formula  space group  system  method  remark  result  lab value
Al2PAs  P-4m2  neutral As vacancy (site 2 of 2), 24-atom cell  HSE06+D3(BJ)  doubtful  calculated widest gap near the Fermi level 1.199 eV; net spin moment of the cell 0.000 μB; largest spin moment on one atom 0.000 μB  -
ordered W0.75Mo0.25SSe  Pmm2  -  HSE06  doubtful: the step to a band edge, which was taken from another method's bands, may not hold here  calculated widest gap near the Fermi level 1.383 eV; calculated gap between filled and empty levels 1.383 eV  -
KMn2As2  I4/mmm  Al substituting for Mn, 1 in 10  PBE  -  substitution energy -0.4 eV  -
ordered Si0.75Ge0.25  P3m1  -  r2SCAN  -  volume 21 Å³/atom  -
WSeTe  P-3m1  isolated sheet, 2 layers  rev-vdW-DF2  -  calculated band gap 0.7 eV  -
Al3Sb2As  P3m1  (11-20) surface, 4.3 Å film  PBE  -  surface energy 0.4 J/m2  -
Pd2PtIrSi4  Pm  neutral point defect O_i, 32-atom cell  r2SCAN  -  density of states within about 0.4 eV of the Fermi level 0.190 states/eV per atom  -
BiInCs2BrCl5  I4mm  -  PBE  -  density 3.596 g/cm³; mean distance to the nearest neighbour 2.985 Å; lattice constant a 8.126 Å; lattice constant c 11.84 Å; mean distance from Cl to its 2 nearest neighbours 2.878 Å; mean distance from Br to its 2 nearest neighbours 3.049 Å  -
InAlSbBi  R3m  (11-20) surface, 4.6 Å film  PBE  -  ionization potential 4.7 eV  -
Mo3SnS8  P-6m2  -  vdW-DF  doubtful: it includes the strain energy of another functional's geometry  formation energy -0.8 eV/atom  -
ordered BiSbSe0.5Te2.5  Pm  isolated sheet, 2 layers  HSE06  doubtful  ionization potential 5.1 eV  -
ordered Na0.25Li0.75H  Pm-3m  -  r²SCAN+D3(BJ)-ATM  -  volume 9 Å³/atom  -
lithium orthotellurate (Li6TeO6)  R-3  -  HSE06@PBE  -  calculated smallest direct gap 4.351 eV  -
WMo3Se4Te4  P-6m2  -  PBE  doubtful: it includes the strain energy of another functional's geometry  formation energy -0.4 eV/atom  -
MnP-type PdSi  Pnma  (001) surface, 6.1 Å film  PBE  -  calculated band gap 0.0 eV  bulk PdSi (B31, Pnma): band gap = 0 eV (a metal, no gap)
Si4N4SO  Cm  neutral point defect V_Si (4-fold site), 30-atom cell  PBE  -  mean outward shift of the defect site's first shell of neighbours 0.152 Å; largest shift of a host atom 0.377 Å  -
ordered CrI0.5ClBr1.5  -  isolated sheet  MACE-MPA-0 (machine-learned potential)  doubtful: the cell and its end members may not have kept one structure  energy of mixing from Cr2Cl3Br3 and Cr2I3Br3 as such sheets 2.620 meV/atom  -
PdTiSi2  Pmc21  -  PET-OMAD-S (machine-learned potential)  -  shear modulus (Hill average) 45.94 GPa; Young's modulus (Hill average) 124.7 GPa; Poisson's ratio (Hill average) 0.357; longitudinal speed of sound in a polycrystal 5.855 km/s; transverse speed of sound in a polycrystal 2.758 km/s; elastic Debye temperature 379.2 K  -
BiPbTi2O6  R3  -  PBE  doubtful: it includes the strain energy of another functional's geometry  formation energy -2.1 eV/atom  -
PtSeTe  P3m1  isolated sheet, 1 layer  rev-vdW-DF2  doubtful: it includes the strain energy of another functional's geometry  formation energy -0.2 eV/atom  -
caesium triiodide (CsI3)  Pnma  (001) surface, 15.7 Å film  HSE06@PBE  -  calculated smallest direct gap 2.798 eV  bulk CsI3 (Pnma): band gap = 1.79 eV (single crystal)
AlHfN2F  P-6m2  (11-20) surface, 11.6 Å film  optB88-vdW  -  electron affinity 3.8 eV  -
Al2CuAg(11-20) surface  R3m  5.8 Å film  vdW-DF  -  work function 4.1 eV  -
AlAg  P3m1  point defect Zn_Al (site 3 of 4), 25% Zn  PBE+D3(BJ)  -  density of states within about 0.4 eV of the Fermi level 0.311 states/eV per atom  -